## cubic barium zirconate (Pm-3m), -1% (111) biaxial strain
rigid-ion Morse (force field) results
volume: 14.6 Å³/atom
experimental value: unstrained BaZrO3 (Pm-3m): volume = 14.73 Å³/atom (diffraction)

## NbTaAl6 (P4/mmm), at 16 GPa
r2SCAN results
lattice constant a: 3.717 Å
lattice constant c: 8.264 Å
density: 6.336 g/cm³
mean distance to the nearest neighbour: 2.629 Å
mean distance from the Ta site to its 12 nearest neighbours: 2.727 Å

## monoclinic HfNbN2 (C2/m), atomic ordering with R-3m symmetry
PET-OMAD-S (machine-learned potential) results
energy relative to the Cm order: 2.582 meV/atom

## monoclinic NaFe2S4 (P2/m)
PBE results
calculated band gap: 0.00 eV